When CaFeN (P4_2/mmc) is calculated with DFT (r2SCAN), the cell volume per atom is 16 A^3/atom.

We ran DFT (r2SCAN) on Na2In2Bi2Sb5As (Pmn2_1) and found that its cell volume per atom is 33 A^3/atom.

We ran r²SCAN0 on La2Si3O9 (P6_3/m) and found that its cell volume per atom is 14 A^3/atom.

We ran DFT (r2SCAN) on MgZnSb4 (Pc) and found that its cell volume per atom is 34 A^3/atom.

When Cr3Al2Ge4 (Fdd2) is calculated with DFT (r2SCAN), the cell volume per atom is 14 A^3/atom.

When CsAuGe2Cl6 (Pa-3) is calculated with DFT (r2SCAN), the cell volume per atom is 31 A^3/atom.

When V5Si3 (I4/mcm) is measured, the volume is 13.21 Å³/atom (diffraction). We ran DFT (r2SCAN) on V5Si3 (P63/mcm) and found that its cell volume per atom is 13 A^3/atom.

When Hg2SbAs2P (P2_1) is calculated with DFT (r2SCAN), the cell volume per atom is 28 A^3/atom.

When Pb2Re2O9 (P-1) is calculated with DFT (r2SCAN), the cell volume per atom is 19 A^3/atom.

When Li2PdSn (F-43m) is calculated with DFT (r2SCAN), the cell volume per atom is 16 A^3/atom.

We ran r²SCANh on LaBiTc2O10 (Pc) and found that its cell volume per atom is 16 A^3/atom.

Measurements on TbTe (Fm-3m) find a volume of 28.51 Å³/atom (diffraction). When rock salt TbTe is calculated with r²SCAN+rVV10, the cell volume per atom is 29 A^3/atom.